DFT results

Within r2SCAN+D3(BJ)-ATM, a Cu$_{2}$ThSi$_{2}$(100) slab [I4/mmm] (thickness t = 8.2 Å) is found to have a workfunction of 4.05 eV.

Within PBEsol, a neutral germanium antisite on the silicon site (site 1 of 2) in ordered SnGe$_{0.5}$Si$_{1.5}$N$_{4}$ [C2] (28-atom host supercell, chemical potentials taken from the elemental phases) (remark: doubtful: it includes the strain energy of another functional's geometry) is found to have an E$_{form}$ of 2.28 eV.

Measurements on Au0.5Ag0.5 (alloy, Fm-3m) find a plasma energy of 9.02 eV (film, Drude term of a Drude plus two-critical-point model). L10 AuAg was studied in r2SCAN+rVV10, where its DOS near E$_{F}$ (about ±0.4 eV) equals 0.254 states/eV per atom, its intraband plasma frequency ω$_{p}$ (isotropic average) equals 8.737 eV, its intraband plasma frequency ω$_{p}$ (E ∥ ab) equals 8.878 eV, its intraband plasma frequency ω$_{p}$ (E ∥ c) equals 8.449 eV, its (ρλ)_avg over directions equals 9.071 10⁻¹⁶ Ω m² and its (ρλ)_ab equals 8.628 10⁻¹⁶ Ω m².

antiperovskite SnCa$_{3}$O was studied in PBEsol, where its B$_{0}$ equals 60 GPa.

Within r2SCAN, arsenic at the selenium position (next to 1 Mo and 2 W) in a sheet of ordered W$_{0.5}$Mo$_{0.5}$SSe (1 of 12 replaced) (remark: doubtful) is found to have a workfunction of 6.03 eV.

Within PBE, SnV$_{6}$Sb [Pm$\bar{3}$] (remark: doubtful) is found to have a DOS near E$_{F}$ (about ±0.4 eV) of 0.973 states/eV per atom.

an AlMnVB$_{2}$(010) slab [Amm2] (thickness t = 4.4 Å) was studied in PBEsol (remark: doubtful), where its workfunction equals 4.42 eV.

Within PBEsol, an ordered Sc$_{0.75}$In$_{0.25}$N(100) slab [I4/mmm] (thickness t = 6.8 Å) is found to have a surface energy γ of 1.18 J/m^2.

an ordered Ga$_{0.5}$Al$_{0.5}$As(11$\bar{2}$0) slab [P3m1] (thickness t = 4.0 Å) was studied in PBEsol, where its ionization potential equals 5.56 eV.

Within PET-MAD-S 1.6 (machine-learned potential), Ru$_{6}$ThLaB$_{4}$ [P6/mmm] is found to have a θ$_{D}$ from elastic constants of 454.2 K.

a CoHfSi(110) slab [F$\bar{4}$3m] (thickness t = 8.1 Å) was studied in PBEsol, where its DOS near E$_{F}$ (about ±0.2 eV) equals 0.750 states/eV per atom and its max. atomic spin moment m$_{s}$ equals 0.000 μB.

Within RPBE, a neutral missing strontium atom in AuSrSi$_{3}$ [I4mm] (25-atom simulation cell) is found to have a DOS near E$_{F}$ (about ±0.4 eV) of 0.330 states/eV per atom.

Te5Se3 [I4/mmm] was studied in PET-OMat-S (machine-learned potential), where its average volume per atom equals 28.9 A^3/atom.

A neutral aluminum antisite on the phosphorus site (site 2 of 3) in ordered AlP$_{0.75}$As$_{0.25}$ [R3m] (32-atom simulation cell) was studied in PBE, where its average outward displacement of the defect's nearest neighbors equals 0.153 angstrom and its maximum host-atom displacement equals 0.197 angstrom.

Within PBE, a neutral In vacancy in InAlS3 [R-3] (30-atom cell) (remark: doubtful) is found to have a net spin magnetic moment per cell of 3.002 μB.

A neutral missing tellurium atom (6-fold site) in a sheet of Bi$_{2}$Te$_{3}$ (35-atom simulation cell) was studied in PBE, where its ionization potential equals 4.63 eV.

a CdCaF$_{4}$(11$\bar{2}$0) slab [R$\bar{3}$m] (thickness t = 7.6 Å) was studied in PBEsol, where its ionization potential equals 7.00 eV.

Within LDA, a diaspore-type ScHO$_{2}$(010) slab (thickness t = 8.1 Å) (remark: doubtful: it includes the strain energy of another functional's geometry) is found to have a surface energy γ of 1.60 J/m^2.

A neutral nickel antisite on the sulfur site (site 2 of 2) in NiPS$_{3}$ [C2/m] (30-atom simulation cell) was studied in r2SCAN+rVV10, where its maximum host-atom displacement equals 0.508 angstrom.

Within SCAN, a 2D sheet of ordered AlTe$_{0.25}$Se$_{0.375}$S$_{0.375}$ [Cm] (thickness 1 layer) (remark: doubtful) is found to have an ionization potential of 5.43 eV.

Within PBE+D3(BJ), GeSiP2 [Cm] is found to have a mean spacing of neighbouring layers of 6.184 angstrom.

a BiCdS$_{2}$Cl(001) slab [Pnma] (thickness t = 12.5 Å) was studied in PBEsol, where its calculated band gap equals 1.00 eV.

Within PW91, Si substituting for N (next to 4 In and 2 Sc) in Sc2InN3 [I4/mmm] (1 in 15) (remark: doubtful) is found to have a net spin magnetic moment per cell of 0.981 μB.

Within PBE+D3(BJ), B$_{9}$GeAl$_{2}$Sb$_{12}$ [Cm] (close dopant pair) (remark: doubtful: it includes the strain energy of another functional's geometry) is found to have an E(pair) − E(isolated defects) of -1.350 eV.